{"compound": "Cu2In2STeSe2", "space_group": "C2", "method": "PBE", "average volume per atom [Å^3/atom]": 25.8}
{"compound": "Ti2GeSiO8", "space_group": "C2", "method": "r2SCAN", "average volume per atom [Å^3/atom]": 20.2}
{"compound": "Rb2CdI3Cl", "space_group": "Immm", "method": "PBE", "average volume per atom [Å^3/atom]": 43.8}
{"compound": "Rb2PdC2", "space_group": "P-3m1", "method": "PBEsol", "average volume per atom [Å^3/atom]": 25.7, "observed": "volume 26.30 Å³/atom (diffraction)"}
{"compound": "SnSiO4", "space_group": "Cmmm", "method": "LDA", "average volume per atom [Å^3/atom]": 9.6}
{"compound": "PtCu3", "space_group": "C2/m", "method": "MEAM (force field)", "average volume per atom [Å^3/atom]": 12.8}
{"compound": "SnSi7", "space_group": "Cm", "method": "PBEsol", "average volume per atom [Å^3/atom]": 21.6}
{"compound": "LiCuS", "space_group": "P42/mmc", "method": "r2SCAN", "average volume per atom [Å^3/atom]": 14.3}
{"compound": "zincblende AlSb", "method": "LDA", "average volume per atom [Å^3/atom]": 28.4, "observed": "volume 28.86 Å³/atom (diffraction)"}
{"compound": "scheelite-type PbWO4", "space_group": "I41/a", "method": "PBE", "average volume per atom [Å^3/atom]": 15.7, "observed": "volume 15.04 Å³/atom (290 K, diffraction)"}
{"compound": "PrSbTe", "space_group": "P4/nmm", "method": "PBE", "average volume per atom [Å^3/atom]": 30.1}
{"compound": "TaNiAl2", "space_group": "I-4m2", "method": "PBE", "average volume per atom [Å^3/atom]": 14.8}
{"compound": "MoNi4", "space_group": "I4/m", "method": "PBEsol", "average volume per atom [Å^3/atom]": 11.2, "observed": "volume 11.66 Å³/atom (diffraction)"}
{"compound": "CuPt-ordered InGaSb2", "space_group": "R3m", "method": "MACE-MPA-0+D3(BJ) (machine-learned potential)", "average volume per atom [Å^3/atom]": 31.7}
{"compound": "GaAlSe3", "space_group": "R3c", "method": "PET-OMAD-S (machine-learned potential)", "average volume per atom [Å^3/atom]": 20.8}
{"compound": "GeSi4C", "space_group": "Imm2", "method": "PET-OMAD-S (machine-learned potential)", "average volume per atom [Å^3/atom]": 16.9}
{"compound": "MgGeNP", "space_group": "P3m1", "method": "PBEsol", "average volume per atom [Å^3/atom]": 16.7}
{"compound": "Al2GaAs3", "space_group": "Imm2", "method": "MACE-MPA-0 (machine-learned potential)", "average volume per atom [Å^3/atom]": 23.5}
{"compound": "GaAl2P3", "space_group": "P3m1", "method": "PET-OMat-S+D3(BJ) (machine-learned potential)", "average volume per atom [Å^3/atom]": 20.2}
{"compound": "TiWGe2Si2", "space_group": "F222", "method": "PBEsol", "average volume per atom [Å^3/atom]": 14.3}
{"compound": "GeCSi2O8", "space_group": "P3", "method": "SevenNet-l3i5 (machine-learned potential)", "average volume per atom [Å^3/atom]": 14.1}
{"compound": "AlN", "space_group": "Fm-3m", "method": "rVV10", "average volume per atom [Å^3/atom]": 8.6, "observed": "AlN (P63mc): volume 10.43 Å³/atom (diffraction)"}
{"compound": "SrGaSiH", "space_group": "P3m1", "method": "PET-OMat-S (machine-learned potential)", "average volume per atom [Å^3/atom]": 18.9, "observed": "volume 19.00 Å³/atom (diffraction)"}
{"compound": "ScZnAlO4", "space_group": "R3m", "method": "MACE-MPA-0 (machine-learned potential)", "average volume per atom [Å^3/atom]": 11.1}